Simulation summary

crystal; symmetry; case; theory; remark; result; experiment
Ti6GaBSb; P-6; at 4 GPa; r2SCAN; -; density of states within about 0.2 eV of the Fermi level 0.580 states/eV per atom; -
Ti₄CN₃; Cmmm; +0.8% (010) biaxial strain; PBEsol; -; "density of states within about 0.2 eV of the Fermi level 0.362 states/eV per atom; energy relative to the unstrained cell 2.465 meV/atom; mean in-plane stress, positive in tension 5.313 GPa"; -
Hf₂CAs; R3̄m; -; PBEsol; -; "density of states within about 0.2 eV of the Fermi level 0.352 states/eV per atom; mean Fermi velocity 6.159 10⁵ m/s"; -
PbAl7; P4/mmm; -; PBEsol; doubtful; density of states within about 0.2 eV of the Fermi level 0.403 states/eV per atom; -
Ti₄AlGeC₂; P6̄m2; -1.2% (0001) biaxial strain; PBEsol; -; density of states within about 0.2 eV of the Fermi level 0.407 states/eV per atom; -
Zr2TiPtSi4; Pm; +2% biaxial strain in the (100) plane; r2SCAN; -; "density of states within about 0.2 eV of the Fermi level 0.506 states/eV per atom; energy relative to the unstrained cell 6.179 meV/atom; mean in-plane stress, positive in tension 2.526 GPa"; -
ScAgC₂; P4/nmm; under 6 GPa; PBE; -; density of states within about 0.2 eV of the Fermi level 0.197 states/eV per atom; -
WMoO₆; P4/mmm; under 15 GPa; PBE; doubtful; density of states within about 0.2 eV of the Fermi level 0.090 states/eV per atom; -
Zr₆Al₂CO; C2/m; (001) plane strained biaxially by +2.4%, remaining dimensions unchanged; LDA; -; "density of states within about 0.2 eV of the Fermi level 0.638 states/eV per atom; energy relative to the unstrained cell 19.24 meV/atom; mean in-plane stress, positive in tension 7.226 GPa"; -
Zn2SnSe2Te; I4/mmm; -; PBE; -; density of states within about 0.2 eV of the Fermi level 0.256 states/eV per atom; -
InGaPI; P4mm; -; SCAN; -; "density of states within about 0.2 eV of the Fermi level 0.416 states/eV per atom; mean Fermi velocity 6.656 10⁵ m/s"; -
BaPbTi2S6; P4/mmm; -; PBE; -; density of states within about 0.2 eV of the Fermi level 0.265 states/eV per atom; -
WNbSe₄; P6̄m2; -; PBE; -; density of states within about 0.2 eV of the Fermi level 0.462 states/eV per atom; -
CoNiGeSi; Pmn2₁; -1.2% (001) biaxial strain; PBEsol; -; density of states within about 0.2 eV of the Fermi level 0.394 states/eV per atom; -
HfNbSiO₆; Imm2; keeping the HfNbTiO₆ lattice; PBE; -; density of states within about 0.2 eV of the Fermi level 0.113 states/eV per atom; -
Pt₂PdSi; P2₁/m; -; PBEsol; -; density of states within about 0.2 eV of the Fermi level 0.447 states/eV per atom; -
Zn₆PAs₃; R3̄m; -; PBE+D3(BJ); doubtful; density of states within about 0.2 eV of the Fermi level 0.194 states/eV per atom; -
A15 V₃Sn; Pm3̄n; -; PBE+D2; -; density of states within about 0.2 eV of the Fermi level 1.490 states/eV per atom; -
Fe4CoNi3; I4/mmm; -; PBEsol; -; "density of states within about 0.2 eV of the Fermi level 0.878 states/eV per atom; largest spin moment on one atom 2.483 μB"; -
CsCl-type cobalt monosilicide; -; -; LDA; -; "density of states within about 0.2 eV of the Fermi level 0.972 states/eV per atom; mean Fermi velocity 2.724 10⁵ m/s; spin polarisation near the Fermi level -28.20 %; largest spin moment on one atom 0.202 μB"; -
CaNSe₃; R3̄; -; LDA; -; density of states within about 0.2 eV of the Fermi level 0.167 states/eV per atom; -
Ag₂PdH₄; I4/mmm; -; r2SCAN; -; density of states within about 0.2 eV of the Fermi level 0.031 states/eV per atom; -
CaNi₂As₂; I4/mmm; -; PBE; -; density of states within about 0.2 eV of the Fermi level 0.488 states/eV per atom; -
B20 MnSi; P213; -; PBE; -; "density of states within about 0.2 eV of the Fermi level 0.601 states/eV per atom; spin polarisation near the Fermi level -55.02 %; shear modulus (Hill average) 142.9 GPa; Young's modulus (Hill average) 348.4 GPa; elastic constant C11 394.7 GPa; elastic constant C12 112.9 GPa"; C11 316.5 GPa (cubic B20, single crystal, 300 K, resonant ultrasound spectroscopy), C12 84.95 GPa (cubic B20, single crystal, 34 K, resonant ultrasound spectroscopy)